LiLaBi2O7 in I-4m2 by PET-MAD-S 1.6 (machine-learned potential) → volume 15.0 Å³ per atom
orthorhombic Ge2Cd2SeTe3 in Pmmm, no. 47 by r2SCAN → volume 26.3 Å³ per atom
orthorhombic Hf3ZrCN3 in Pmm2, no. 25, biaxially strained by -2% in the (001) plane by PBE → volume 11.7 Å³ per atom
orthorhombic platinum monogermanide, biaxially strained by -1.2% in the (001) plane by PBEsol → volume 16.0 Å³ per atom; vs lab value: unstrained PtGe (Pnma): volume 16.14 Å³/atom (diffraction)
In in I4/mmm, at 1 GPa by RPBE → volume 27.5 Å³ per atom; vs lab value: In (I4/mmm) at ambient pressure: volume 25.49 Å³/atom (diffraction)
tetragonal GaAlSb2 in P-4m2, no. 115, under 4 GPa pressure by PBE → volume 27.9 Å³ per atom
hexagonal HfCrN2 in P-6m2, no. 187 by PET-OMat-S (machine-learned potential) → volume 9.9 Å³ per atom
trigonal PbZnTe2 in P3m1, no. 156 by rev-vdW-DF2 → volume 32.0 Å³ per atom
β-manganese(IV) oxide, biaxially strained by +2.4% in the (001) plane by PBEsol → volume 9.3 Å³ per atom; vs lab value: unstrained MnO2 (P42/mnm): volume 9.25 Å³/atom (diffraction)
SiC in P-6m2 by GFN1-xTB (tight binding) → volume 9.8 Å³ per atom; vs lab value: SiC (R3m): volume 10.34 Å³/atom (diffraction)
tetragonal Ga2AlAs3 in I-4m2, no. 119 by r2SCAN → volume 22.9 Å³ per atom
orthorhombic Si4C in Imma, no. 74 by PET-MAD-S 1.6 (machine-learned potential) → volume 16.4 Å³ per atom
cubic Ca2HfZrO6 in Fm-3m, no. 225 by PBEsol → volume 13.7 Å³ per atom
trigonal CdHgTe2 in P3m1, no. 156, -2% [11-20] uniaxial strain by PET-OMAD-S (machine-learned potential) → volume 34.2 Å³ per atom
orthorhombic Al3B3N4Sb2 in Amm2, no. 38 by PBE+D3(BJ) → volume 16.1 Å³ per atom
PtCu3Al8 in C222, +1.5% biaxial strain in the (001) plane by EAM (force field) → volume 16.1 Å³ per atom
HfZr2NbO8 in Pmm2, +3% uniaxial strain along [100] by PET-MAD-S 1.6 (machine-learned potential) → volume 11.1 Å³ per atom
rhombohedral YInSc2O6 in R32, no. 155, under 4 GPa pressure by PET-OMat-S (machine-learned potential) → volume 12.4 Å³ per atom
trigonal K2Sn2PSb in P3m1, no. 156 by PET-MAD-S 1.6 (machine-learned potential) → volume 33.0 Å³ per atom
tetragonal FeNiB2 in I-4m2, no. 119 by MACE-MPA-0 (machine-learned potential) → volume 7.8 Å³ per atom
orthorhombic bismuthyl bromide in Pnma, no. 62 by rVV10 → volume 22.6 Å³ per atom; vs lab value: BiOBr (P4/nmm): volume 20.64 Å³/atom (diffraction)
rhombohedral Zn2SeTe in R3m, no. 160 by Stillinger-Weber (force field) → volume 25.6 Å³ per atom
NiSn in Pm-3m by SevenNet-l3i5 (machine-learned potential) → volume 16.5 Å³ per atom; vs lab value: NiSn (P63/mmc): volume 18.18 Å³/atom (diffraction)
orthorhombic Y2TaNbO8 in Immm, no. 71, under 5 GPa pressure by PBE → volume 13.1 Å³ per atom
PtSb2 in P-3m1 by LDA → volume 23.0 Å³ per atom; vs lab value: PtSb2 (Pa-3): volume 22.28 Å³/atom (diffraction)
monoclinic MgZnSn2O6 in Pm, no. 6, +1.5% [010] uniaxial strain by PBEsol → volume 11.8 Å³ per atom
rhombohedral In2PI in R3m, no. 160 by PET-OMAD-S+D3(BJ) (machine-learned potential) → volume 31.1 Å³ per atom
monoclinic TiPtSi2 in Pm, no. 6, +3% [100] uniaxial strain by PET-OMAD-S (machine-learned potential) → volume 15.1 Å³ per atom
tetragonal CuGa in P4/mmm, no. 123 by PBE → volume 14.1 Å³ per atom
rock-salt KCl in Fm-3m by PBE → volume 32.5 Å³ per atom; vs lab value: volume 31.15 Å³/atom (diffraction)
CrSi2 in Fm-3m by PW91 → volume 15.7 Å³ per atom; vs lab value: CrSi2 (P6422): volume 12.02 Å³/atom (diffraction)
monoclinic GaAl2P3 in Cc, no. 9, biaxially strained by +3.6% in the (010) plane by GFN1-xTB (tight binding) → volume 22.9 Å³ per atom